DFT results

HISS+SOC run on tetragonal Ca4 Ge1 Se5 [I4] finished: theoretical band gap = 3.15 eV
vdW-DF run on trigonal Ga2 Rh2 Sn1 [P-3m1] finished: N(E) within ~0.2 eV of E_F = 0.589 states/eV per atom, G_H = 26.58 GPa, polycrystalline Young's modulus (Hill) = 73.06 GPa, C11 = 137.1 GPa, C12 = 67.58 GPa, C13 = 69.21 GPa
r2SCAN+D4 run on cubic Ba2 Mg1 O6 Se1 [Fm-3m] finished: volume = 12.5 Å^3/atom
HSE06+D3(BJ) run on VZnBr4 [C2/m] (remark: not the ground state) finished: theoretical band gap = 2.91 eV
PBEsol run on tetragonal InTe [I4/mcm] finished: volume = 30.5 Å^3/atom; vs experiment: InTe (Fm-3m): volume 29.22 Å³/atom (diffraction)
PBEsol run on Cs2GeCl2Br2 [I4/mmm] finished: volume = 34.8 Å^3/atom
PBEsol run on orthorhombic Cu1 Nd2 Pt1 [Amm2] finished: N(E) within ~0.2 eV of E_F = 6.543 states/eV per atom, avg. Fermi velocity v_F = 0.509 10⁵ m/s, spin polarization near the Fermi level = 89.69 %, maximum atom-resolved spin moment = 3.206 Bohr magnetons
r²SCAN run on cubic Al1 Au1 Zr1 [F-43m] finished: lowest zone-centre optic mode frequency (negative when imaginary) = 192.8 cm^-1
r²SCAN run on orthorhombic Al2 As2 Ga1 P1 [Immm] finished: ΔH_f = -0.21 eV per atom
r²SCAN run on MgS2 [R-3m] finished: volume = 20.5 Å^3/atom
HSE06 run on tetragonal Au2 Pt1 Sc3 [P4/mmm] finished: N(E) within ~0.2 eV of E_F = 0.442 states/eV per atom
r²SCAN run on hexagonal Ca1 Pd1 Te1 [P-6m2], in the unit cell of SrPdTe finished: ab-plane ρ × λ = 70.86 10⁻¹⁶ Ω m², ρ_0λ along c = 71.97 10⁻¹⁶ Ω m²
MVS run on orthorhombic Br1 I1 In2 S2 [Pmm2] finished: theoretical minimum direct band gap = 2.541 eV
HSE06 run on monoclinic Cl2 Na1 [C2/m] (remark: doubtful: it relaxed to a cell whose proportions differ from the given one's by over 8%; without LO-TO splitting) finished: highest optical phonon frequency at Γ = 518 cm^-1
PBEsol run on CuAsS [P-3m1], -1.6% biaxial strain in the (10-10) plane finished: volume = 18.5 Å^3/atom; vs experiment: unstrained CuAsS (Pnma): volume 19.37 Å³/atom (diffraction)
PBEsol run on tetragonal Cu1 Ge1 Rh2 [P4/mmm] finished: θ_D from the mean sound velocity = 364.4 K
HSE06 run on orthorhombic Cu2 O3 Sr1 [Pmmn], -1.5% uniaxial strain parallel to [001] finished: theoretical band gap = 0.00 eV
HSE06 run on monoclinic Co1 Ni1 Zr2 [P21/m] (remark: without LO-TO splitting) finished: highest optical phonon frequency at Γ = 227 cm^-1
PBEsol run on rhombohedral Hg6 S2 Se5 Zn1 [R3m] finished: volume = 26.9 Å^3/atom
rVV10 run on monoclinic Ca3 Cl1 I2 In3 S3 [Cm] finished: ΔH_f = -1.54 eV per atom
r2SCAN+D3(BJ) run on 2H beta-GaSe, +1.5% uniaxial deformation along [1-100], cell otherwise fixed finished: lowest zone-centre optic mode frequency (negative when imaginary) = 16.91 cm^-1
r2SCAN+D3(BJ) run on monoclinic S1 Se7 Ti2 Zr2 [Cm] finished: volume = 23.4 Å^3/atom
PBEsol run on tetragonal Ag1 As1 Na2 Se4 [I-4] finished: theoretical band gap = 0.75 eV
WC run on tetragonal Cu1 Li2 [P4/mmm] finished: N(E) within ~0.2 eV of E_F = 0.358 states/eV per atom
r²SCAN run on orthorhombic Hf2 Pd3 Pt3 [Fmmm] finished: crystal density = 16.45 g/cm^3, avg. NN distance r_NN = 2.815 Å, lattice parameter along the a axis = 7.942 Å, b lattice parameter = 7.982 Å, lattice parameter c = 8.036 Å, average distance between Pd and its 12 nearest neighbours = 2.824 Å
r2SCAN+SOC run on WPt8 [I4/mmm] finished: N(E) within ~0.2 eV of E_F = 0.848 states/eV per atom
vdW-DF-cx run on orthorhombic Ge1 Mo2 Si1 [Pmmm] finished: N(E) within ~0.2 eV of E_F = 0.822 states/eV per atom, avg. Fermi velocity v_F = 5.163 10⁵ m/s
PET-OMat-S (machine-learned potential) run on tetragonal Cd1 Ir1 Rh1 Ti1 [I-4m2], in the unit cell of TiIrRhIn finished: lowest zone-centre optic mode frequency (negative when imaginary) = 101.5 cm^-1
PBEsol run on orthorhombic Ga3 In2 P4 Sb1 [Imm2] finished: lowest zone-centre optic mode frequency (negative when imaginary) = 33.27 cm^-1
r²SCAN run on tetragonal Ge1 Lu1 S1 [P4/nmm] finished: volume = 19.7 Å^3/atom
PET-OMat-S+D3(BJ) (machine-learned potential) run on Sc5InAlN7 [R3m] finished: incompressibility = 204 GPa
PBEsol run on monoclinic Ge1 Sn3 Y4 [Cm] finished: N(E) within ~0.4 eV of E_F = 0.544 states/eV per atom, maximum zone-centre vibrational frequency of the computational cell = 194.5 cm^-1, mixing enthalpy with respect to Cmcm YSn and Cmcm YGe = 24.54 meV per atom